First-principles data

Ti3Si2 in P4/mbm | r²SCAN | formation enthalpy -0.79 eV/atom
chalcopyrite TlCuSe2 | r²SCAN | formation enthalpy -0.30 eV/atom; vs experimental value: formation enthalpy = -97.91 kJ/mol (298 K, EMF with Cu4RbCl3I2 solid electrolyte)
AgGaGeTe4 in I-4 | r2SCAN+rVV10 | formation enthalpy -0.20 eV/atom
Sr2Cu3O5 in Cmmm | r²SCAN | formation enthalpy -1.71 eV/atom
Ca2ZrF8 in I-42m | r²SCAN | formation enthalpy -4.15 eV/atom
BaIBr in Pnma | r2SCAN+rVV10 | formation enthalpy -2.37 eV/atom
GdAs in Fm-3m | r²SCAN | formation enthalpy -1.75 eV/atom; vs experimental value: formation enthalpy = -74.4 kcal/mol (NaCl structure)
HfTaSe4 in C2/m | vdW-DF3-opt2 | formation enthalpy -1.04 eV/atom
Cu3NiCr8S16 in R3m | r²SCAN | formation enthalpy -0.89 eV/atom
MnNiSi2 in P2_1 | r²SCAN | formation enthalpy -0.38 eV/atom
rock-salt NdSb | r²SCAN | formation enthalpy -1.45 eV/atom; vs experimental value: formation enthalpy = -58.8 kcal/mol (NaCl type)
TiFe14Ga in Cmmm | r²SCAN | formation enthalpy -0.07 eV/atom
spinel HgCr2S4 | r²SCAN | formation enthalpy -0.85 eV/atom
PbCd2Cl6 in P-31m | r2SCAN+rVV10 | formation enthalpy -1.42 eV/atom
TiGeF6 in Fm-3m | r²SCAN | formation enthalpy -3.03 eV/atom
Bi2NiO6 in P4_2/mnm | r2SCAN+U | formation enthalpy -1.06 eV/atom